Computed values

crystal  space group  case  theory  remark  result  observed
OsTe<sub>2</sub>  -  thin (010)-oriented layer, ~13 Å thick, outermost Te replaced by S  r²SCAN  -  ionization potential (IP) 5.04 eV  -
Bi<sub>2</sub>EuCa<sub>3</sub>Sb<sub>4</sub>  Cm  -  PET-OMat-S (machine-learned potential)  -  highest zone-center phonon frequency of the computed cell 168.4 cm-1; alloy formation enthalpy from the Immm parent compounds Ca<sub>2</sub>BiSb<sub>2</sub> and Eu<sub>2</sub>BiSb<sub>2</sub> 3.901 meV atom⁻¹  -
Ga<sub>10</sub>AgLa<sub>2</sub>  C2/m  -  PET-OMAD-S (machine-learned potential)  doubtful: this method may have relaxed the cell to another structure than the given one  lowest zone-center optical phonon frequency (negative if imaginary) -46.91 cm-1  -
Ga<sub>3</sub>AuSc<sub>4</sub>  P4/mmm  (110) surface plane, 11.8 Å thick layer  GGA-PBEsol  -  electronic density of states near the Fermi level (within about 0.2 eV) 0.825 states/eV per atom  -
CoW<sub>2</sub>Mo<sub>3</sub>Ta<sub>6</sub>  Immm  -  EAM (force field)  -  compression modulus 205 GPa  -
FeSi<sub>2</sub>  P4/mmm  -  r²SCAN  -  electronic density of states near the Fermi level (within about 0.4 eV) 0.380 states/eV per atom  -
Ti<sub>2</sub>HfN<sub>2</sub>  Immm  -  PET-OMAD-S (machine-learned potential)  without LO-TO splitting  ω<sub>max</sub>(Γ) 612 cm-1  -
Ni<sub>5</sub>Co<sub>4</sub>Fe<sub>4</sub>  I4/m  neutral vacant Ni site (next to 4 Fe and 8 Ni), 26-atom supercell  vdW-DF2  -  electronic density of states near the Fermi level (within about 0.4 eV) 1.046 states/eV per atom; spin polarization near E<sub>F</sub> -49.64 %; net magnetic moment of the simulation cell (spin only) 38.84 Bohr magnetons; maximum local spin moment 2.695 Bohr magnetons  -
MgCdZnSe3  Imm2  Ga substituting for Zn, 1 in 5  r²SCAN  -  substitutional energy 1.43 eV  -
AuMoTi<sub>2</sub>  P4/mmm  (110) surface plane, 9.1 Å thick layer  r2SCAN+SOC  -  workfunction 4.38 eV  -
Pt<sub>9</sub>Zr<sub>2</sub>Y  P4/mmm  neutral vacant Pt site (site 3 of 4), 24-atom supercell  HSE06  -  electronic density of states near the Fermi level (within about 0.4 eV) 0.264 states/eV per atom  -
CaSrBa<sub>2</sub>Se<sub>4</sub>  P2/m  neutral Ba self-interstitial, 32-atom supercell  GGA-PBEsol  doubtful  net magnetic moment of the simulation cell (spin only) 0.500 Bohr magnetons; maximum local spin moment 0.052 Bohr magnetons  -
GaAg<sub>2</sub>SrS<sub>4</sub>  I-42m  -  GGA-PBEsol  -  enthalpy of formation -0.83 eV/atom  -
Mg2C3  Pnnm  (100) surface, 7.9 Å film  PBEsol+D3(BJ)  -  calculated direct band gap 0.990 eV  -
IrTi<sub>3</sub>O  I4/mcm  Sb replacing Ir, 1 in every 8 substituted  HSE06  -  substitutional energy 1.81 eV  -
CuNiLaCa  Amm2  (010) surface plane, 7.9 Å thick layer  r²SCAN  -  mean nearest-neighbour (NN) spacing 2.657 Å; height difference between the highest and lowest nuclei in the film 6.325 Å; shortest interatomic distance 2.467 Å  -
Al<sub>3</sub>InP<sub>3</sub>As  Cm  (010) surface plane, 7.9 Å thick layer  LDA  -  electron affinity 4.33 eV  -
Al<sub>2</sub>Co<sub>3</sub>Mg  -  thin (110)-oriented layer, ~8 Å thick, outermost Al replaced by Ga  HSE06  -  total magnetic moment per atom 0.74 μB/atom  -
Sc<sub>4</sub>AsSe<sub>4</sub>  I4/m  -  HSE06  -  average volume per atom 22.3 Å3/atom  -
SnAg<sub>2</sub>MgTe<sub>2</sub>Se<sub>2</sub>  Fmm2  -  GGA-PBEsol  -  average volume per atom 29.6 Å3/atom  -
Sn<sub>2</sub>Pd<sub>4</sub>La  P4<sub>2</sub>/mnm  (100) surface plane, 4.0 Å thick layer  GGA-PBEsol  -  surface energy σ 1.47 J m⁻²  -
SnPb<sub>2</sub>Mg<sub>2</sub>S<sub>5</sub>  R3m  I replacing S (site 1 of 5), 1 in every 15 substituted  GGA-PBEsol  -  calculated E<sub>LUMO</sub> − E<sub>HOMO</sub> 0.000 eV  -
AlFe<sub>3</sub>Sc<sub>2</sub>  P6<sub>3</sub>/mmc  (10-10) surface plane, 4.3 Å thick layer  r²SCAN  -  surface energy σ 1.73 J m⁻²  -
AgAu<sub>3</sub>  P-6m2  (11-20) surface plane, 5.7 Å thick layer  EAM (force field)  -  surface energy σ 1.09 J m⁻²  -
cubic TiSrO<sub>3</sub>  Pm-3m  Te replacing Ti, 1 in every 7 substituted  r²SCAN  -  lattice constant a 3.962 Å; average distance from the dopant site to its 6 nearest neighbors 2.099 Å; volume change per atom 3.772 %  -
FeCr<sub>3</sub>Nb<sub>2</sub>  R-3m  W replacing Nb, 1 in every 8 substituted  r²SCAN  -  substitutional energy 0.33 eV  -
Au<sub>2</sub>Ta<sub>3</sub>  I4/mmm  -  HSE06  doubtful: it includes the strain energy of another functional's geometry  enthalpy of formation -0.18 eV/atom  -
TiSe<sub>2</sub>O<sub>6</sub>  R3  vanadium replacing Ti, 1 in every 4 substituted  r2SCAN+D3(BJ)  -  lattice constant a 4.879 Å; average distance from the dopant site to its 6 nearest neighbors 1.925 Å; volume change per atom -1.098 %  -
Al<sub>7</sub>As<sub>2</sub>Sb<sub>5</sub>  R3m  Ge replacing Al (site 3 of 7), 1 in every 21 substituted  HSE06  -  calculated E<sub>LUMO</sub> − E<sub>HOMO</sub> 0.000 eV  -
PtV<sub>2</sub>  I4/mmm  (110) surface plane, 9.3 Å thick layer  HSE06  -  electronic density of states near the Fermi level (within about 0.2 eV) 0.795 states/eV per atom  -
Bi<sub>2</sub>BaO<sub>4</sub>  R-3m  atomically thin sheet, 3-layer stack  SevenNet-0+D3(BJ) (machine-learned potential)  -  cleavage energy E<sub>cl</sub> 0.39 J m⁻²  -
TaZn<sub>2</sub>N<sub>3</sub>  Cmc2<sub>1</sub>  -  HSE06  -  calculated E<sub>gap</sub> 3.61 eV  TaZn2N3 (alloy, P63mc): band gap = 2.4 eV (film, UV-Vis absorption)